Simulation summary

rhombohedral HgCd3MgS5 (space group R3m)
functional: r2SCAN meta-GGA
electron effective mass: 0.15 m_e

NaICl6 (space group R-3)
functional: PET-MAD-S 1.6+D3(BJ) (machine-learned potential)
remark: without LO-TO splitting
highest zone-center phonon: 280 cm-1

cubic GaRhNbLi (space group F-43m)
functional: r2SCAN meta-GGA
lattice constant a: 6.102 Å
density: 7.966 g/cm³
mean distance to the nearest neighbour: 2.642 Å

tetragonal GaIrSr2N (space group P4/mmm)
functional: r2SCAN meta-GGA
density: 6.710 g/cm³
mean distance to the nearest neighbour: 2.505 Å
lattice constant a: 5.442 Å
lattice constant c: 3.771 Å
mean distance from the Ir site to its 2 nearest neighbours: 1.885 Å

tetragonal In2ZnLaMg (space group I4mm)
functional: r2SCAN meta-GGA
formation energy: -0.4 eV/atom

L12 Pd3Sn (space group Pm-3m), +2% biaxial strain in the (110) plane
functional: DFT (PBEsol)
volume: 16 Å³/atom
measured: unstrained Pd3Sn (Pm-3m): volume 15.61 Å³/atom (diffraction)

orthorhombic Ni2Sc4InMg3 (space group Amm2)
functional: r2SCAN meta-GGA
mean distance from In to its 12 nearest neighbours: 3.145 Å

rhombohedral Sn4NiCo (space group R-3m)
functional: HSE06 hybrid DFT
formation energy: -0.1 eV/atom

tetragonal InHfSc2C (space group P4/mmm)
functional: OFR2
density of states within about 0.2 eV of the Fermi level: 0.404 states/eV per atom

tetragonal GaPtLaN (space group P4/nmm)
functional: r2SCAN meta-GGA
resistivity from phonons at 300 K (in the basal plane): 26.47 μΩ cm
resistivity from phonons at 300 K (along c): 51.28 μΩ cm
electron-phonon coupling constant λ: 0.633
electrons' mean free path at 300 K: 6.664 nm

orthorhombic Ba4SeTe3 (space group Cmmm), (001)-plane biaxial strain: +0.8%
functional: DFT-LDA
theoretical smallest direct gap: 1.506 eV

tetragonal InB4P4Sb (space group I-4)
functional: PET-OMat-S (machine-learned potential)
shear modulus (Hill average): 85.10 GPa
Young's modulus (Hill average): 205.2 GPa
elastic constant C11: 214.4 GPa
elastic constant C12: 56.26 GPa
elastic constant C13: 74.64 GPa
elastic constant C33: 205.1 GPa

triclinic InScK2I4Br2 (space group P-1)
functional: SevenNet-l3i5 (machine-learned potential)
remark: without LO-TO splitting
highest zone-center phonon: 199 cm-1

rhombohedral SnCu5 (space group R32)
functional: HSE06 hybrid DFT
formation energy: 0.0 eV/atom

orthorhombic Cd5MgSe6 (space group C222)
functional: DFT (PBEsol)
remark: without LO-TO splitting
highest zone-center phonon: 278 cm-1

monoclinic Zn2MgSe3 (space group Cm)
functional: HSE06 hybrid DFT
electron effective mass: 0.15 m_e

NaMoCl6 (space group R-3), +2% uniaxial strain along [0001]
functional: SCAN
magnetic moment: 0.1 μB/atom

AcCuSeO6 (space group P312)
functional: r2SCAN+rVV10
formation energy: -1.6 eV/atom

trigonal Al2NbHf3 (space group P-3m1)
functional: r2SCAN meta-GGA
resistivity from phonons at 300 K (in the basal plane): 116.1 μΩ cm
resistivity from phonons at 300 K (along c): 74.59 μΩ cm
electron-phonon coupling constant λ: 0.869
electrons' mean free path at 300 K: 2.210 nm

MgCdSe2 (space group P-4m2), -0.75% biaxial strain in the (100) plane
functional: DFT-LDA
energy relative to the unstrained cell: 0.805 meV/atom
mean in-plane stress, positive in tension: -0.586 GPa

rhombohedral Sn2Cd2SeTe3 (space group R3m)
functional: DFT (PBEsol)
formation energy: -0.3 eV/atom

monoclinic RhAlLi2O4 (space group P2/m)
functional: SevenNet-0 (machine-learned potential)
lowest optical phonon at the zone centre (negative if imaginary): 147.6 cm⁻¹

MoPt2Ag (space group P4/mmm)
functional: r2SCAN meta-GGA
formation energy: -0.2 eV/atom

fcc Cu
functional: r2SCAN meta-GGA
resistivity at 300 K: 2 μΩ cm
measured: resistivity 1.7 μΩ cm (fcc, 293 K)